Q: What does DFT-PBE give for a Nb2CN(100) slab (space group No. 44) (4.5 Å thick layer)?
A: The work function φ is 3.93 eV.

Task: estimate the SevenNet-0 (machine-learned potential) result for F substituting for C (next to 2 Hf and 4 Ta) in HfTaC2 (space group P4/mmm) (1 in 16).
Answer: ΔE_sub -2.05 eV

Q: What does DFT-PBEsol give for a Ga3Al2AsSb4(010) slab (space group No. 8) (8.6 Å thick layer)?
A: The theoretical bandgap energy is 0.63 eV.

Task: estimate the DFT (LDA) result for a neutral V vacancy in KSc3VP4 (space group P-43m) (36-atom cell, from the pure elements).
Answer: formation enthalpy 1.35 eV

Task: estimate the DFT-PBE result for a LiBeIrCu(110) slab (space group No. 216) (9.8 Å thick layer).
Answer: electronic DOS in a window of about ±0.2 eV centered on the Fermi energy 0.333 states/eV per atom

Task: estimate the SevenNet-l3i5 (machine-learned potential) result for tungsten phosphide (space group No. 109).
Answer: mean atomic volume 14.4 Å3/atom
In experiments on WP (Pnma), the volume is 14.39 Å³/atom (diffraction).

Task: estimate the DFT-PBEsol result for ilmenite cadmium metastannate (space group No. 148).
Answer: calculated density 7.097 g/cm3, average nearest-neighbor distance ⟨dNN⟩ 2.095 Å, lattice parameter a 5.493 Å, unit-cell parameter c 14.99 Å and mean separation ⟨d⟩ between tin and its 6 closest neighbors 2.092 Å
When it is measured, a = 5.453, c = 14.96 Å (ilmenite, 298 K). When CdSnO3 (perovskite type, Pnma) is measured, the density is 7.615 g/cm³ (X-ray cell volume).

Task: estimate the DFT-PBEsol result for a rutile tin dioxide(100) slab (9.5 Å thick layer).
Answer: ionisation energy 8.10 eV
Experiment gives SnO2 (rutile, P42/mnm) an ionisation energy of 8.5 eV.

Q: What does r²SCAN+D3(BJ) give for C replacing N (C_N) (site 1 of 5) in YSc3AlN5 (space group No. 160) (1 out of 15)?
A: The ΔE_sub is 4.43 eV.

Q: What does rev-vdW-DF2 give for a neutral Mg vacancy in beta-MgCl2 (space group P-3m1) (27-atom cell)?
A: The mean outward NN displacement Δr around the defect is 0.065 Å and the largest displacement of a host atom is 0.066 Å.

Q: What does revPBE give for a neutral Si vacancy (V_Si) (site 2 of 4) in SnSi4C5 (space group No. 156) (supercell size: 30 atoms, reference: pure elements) (remark: doubtful: it includes the strain energy of another functional's geometry)?
A: The formation enthalpy is 6.92 eV.

Task: estimate the PET-MAD-S 1.6 (machine-learned potential) result for a neutral As-on-Zn antisite (As_Zn) in RbZn4As3 (space group No. 123) (supercell size: 32 atoms, reference: pure elements).
Answer: formation enthalpy 1.97 eV

Q: What does DFT-PBEsol give for RuIr2NiAl4 (space group No. 47)?
A: The heat of formation is -0.83 eV per atom.

Q: What does DFT-PBE give for neutral H at an interstitial site (H_i) in In4GaP2As3 (space group No. 8) (30-atom supercell)?
A: The largest displacement of a host atom is 0.521 Å.

Q: What does DFT-PBEsol give for a neutral F vacancy (V_F) in CsKNiF6 (space group No. 216) (supercell size: 36 atoms, reference: pure elements)?
A: The formation enthalpy is 2.04 eV.

Q: What does DFT (LDA) give for MgBiSbO6 (space group No. 102) (remark: doubtful: it includes the strain energy of another functional's geometry)?
A: The energy relative to the composition-weighted average of MgBi2O6 and MgSb2O6 in their P42/mnm forms is 2.944 meV atom⁻¹.

Task: estimate the DFT (r2SCAN) result for a B20 rhodium germanide(001) slab (space group No. 198) (12.1 Å thick layer).
Answer: surface energy per unit area 1.31 J m⁻²

Q: What does DFT-PBEsol give for a neutral N interstitial in Hf2Zr2C3N (space group R-3m) (32-atom cell)?
A: The largest displacement of a host atom is 0.169 Å.

Task: estimate the r²SCAN+D3(BJ) result for Bi4SeS (space group P-3m1).
Answer: electronic DOS in a window of about ±0.4 eV centered on the Fermi energy 0.403 states/eV per atom

Task: estimate the DFT-PBE result for B2NP (space group No. 156).
Answer: mean atomic volume 8.9 Å3/atom

Q: What does DFT-PBEsol give for a CoCu(100) slab (space group No. 12) (4.0 Å thick layer)?
A: The theoretical bandgap energy is 0.00 eV.

Q: What does DFT-PBEsol give for Nb6CN2 (space group No. 149)?
A: The electronic DOS in a window of about ±0.4 eV centered on the Fermi energy is 0.362 states/eV per atom and the energy relative to the composition-weighted average of Nb2N and Nb2C in their P-31m forms is -22.39 meV atom⁻¹.

Task: estimate the DFT (LDA) result for a GaAl5N6(10-10) slab (space group No. 157) (14.1 Å thick layer) (remark: doubtful: it includes the strain energy of another functional's geometry).
Answer: surface energy per unit area 2.55 J m⁻²

Task: estimate the DFT-PBEsol result for a two-dimensional structure of SnGeSb4Se8.
Answer: heat of formation -0.27 eV per atom